Calculated properties

With r²SCAN, we obtain for a (110)-oriented HfZr₃O₈ surface [P4̄2m] a surface energy of 1.62 J/m².

Calculations on the (401) surface of Ho2O3 [C2/m] with r²SCAN yield a surface energy of 1.12 J/m².

Calculations on a (100)-oriented ScRhB₂ surface [Pnma] with r²SCAN yield a surface energy of 2.58 J/m².

Calculations on TbY3Au2As4 [P63/mmc] with r²SCAN (remark: 4f moments left out) yield a magnetic moment per atom of 0.00 μ_B/atom.

In experiments on NbCoSn (F-43m), the volume is 17.53 Å³/atom (diffraction). Calculations on NbCoSn [F4̄3m] with r²SCAN yield a volume per atom of 17.4 Å3/atom.

Calculations on a (110)-oriented RbBa₇Sc₄Nb₄O₂₄ surface [P4̄3m] with r²SCAN yield a surface energy of 1.37 J/m².

With r2SCAN+rVV10, we obtain for a (001)-oriented CsScO₂ surface [P4/nmm] a surface energy of 0.22 J/m².

With HSE06, we obtain for KNaNb₂O₆ [P4mm] a magnetic moment per atom of 0.00 μ_B/atom.

Calculations on K₂Zn₂O₃ [P2₁/c] with r²SCAN yield a formation energy of -1.55 eV per atom.

Calculations on Ga(SO4)F [C2/c] with r2SCAN+rVV10 yield a ρ of 3.86 g/cm3, a ΔE vs. competing phases of -13 meV per atom and a cohesion energy of 4.55 eV per atom.

Calculations on CaCu₂Te₂ [P3̄m1] with r2SCAN+rVV10 yield a ρ of 5.98 g/cm3, a ΔE vs. competing phases of 87 meV per atom and a cohesion energy of 3.81 eV per atom.

Calculations on Ag₂Al₆AsP₃S₄ [P2/m] with a search for surface states (r2SCAN) (remark: may differ on a face or cut of like energy) yield a surface band gap (semilocal DFT) of 2.42 eV.

With r2SCAN+rVV10, we obtain for a (011)-oriented Bi₂B₃Br₃ surface [P1] a surface energy of 0.13 J/m².

With HSE06, we obtain for Mg₂PdTe₂ [I4̄2d] a calculated VBM–CBM gap of 0.60 eV.

With r²SCAN, we obtain for Pd5Pb [P6/mmm] a volume per atom of 17.8 Å3/atom.

Calculations on In₂GaAlAs₄ [R3m] with HSE06 yield a calculated smallest direct gap of 0.82 eV and a calculated band gap with SOC of 0.69 eV.

With r²SCAN, we obtain for ZnBeSiO₄ [R3c] a calculated VBM–CBM gap of 3.87 eV.

With r²SCAN, we obtain for Sr₂ScAlO₅ [Ima2] an elastic shear modulus of 70 GPa and a Young's modulus of 176 GPa.

Calculations on the (210) surface of orthorhombic PtSi [Pnma] with r²SCAN yield a surface energy of 1.32 J/m².

With r²SCAN, we obtain for Ir₅Be₃Si₂ [P2₁2₁2₁] an elastic shear modulus of 111 GPa and a Young's modulus of 290 GPa.

Calculations on Mg₂CdO₃ [P3̄m1] with G₀W₀@r2SCAN yield a calculated electronic energy gap E_g in the G0W0 approximation of 4.43 eV.

With r2SCAN+D4, we obtain for AlTe₃ [Ibam] a formation energy of -0.18 eV per atom.

Calculations on CoNiB [P4/mbm] with r²SCAN yield a formation energy of -0.22 eV per atom.

Calculations on a (010)-oriented WSiS₄ surface [Pca2₁] (against: water) with band alignment (HSE06, as a correction to r2SCAN+rVV10) yield a HER driving force of conduction-band electrons at pH 7 from HSE06 of 0.45 eV, a HSE06 driving force for water oxidation at pH 7 of 0.77 eV and a lower of the HER and OER driving forces at pH 7 for the most stable facet (HSE06) of 0.45 eV.